Calculated properties

WSn₂(0001) slab in #180, film 5.0 angstroms in thickness by HSEsol → theoretical bandgap energy 0.00 eV
MnFe₃(112̄0) slab in #187, film 3.7 angstroms in thickness by DFT (PBEsol) (remark: doubtful) → work function 4.56 eV
PtSn4 in Ccce, (001) surface, 9.6 Å film by PW91 → DOS within ~0.2 eV of EF 0.586 states/eV per atom
Hg₂AsI(112̄0) slab in #160, film 4.5 angstroms in thickness by DFT (LDA) → electron affinity 3.86 eV
Ta₃Ge₄Si₂ in #21 by DFT (PBEsol) → DOS within ~0.4 eV of EF 0.318 states/eV per atom
NbCl₄ in #12 by PBE+D3(BJ) → volume 24.7 Å^3/atom; vs experiment: volume = 24.57 Å³/atom (diffraction)
Sn₂GeSi in #156 by PET-OMAD-S (machine-learned potential) → Hill-averaged shear modulus GH 24.39 GPa, modulus of elasticity (Hill average) 63.40 GPa, C11 84.73 GPa, C12 37.22 GPa, C13 31.59 GPa, C33 105.1 GPa
Ge₃C₂ in #8 by DFT (PBE) (remark: doubtful: it includes the strain energy of another functional's geometry) → formation energy per atom 0.66 eV per atom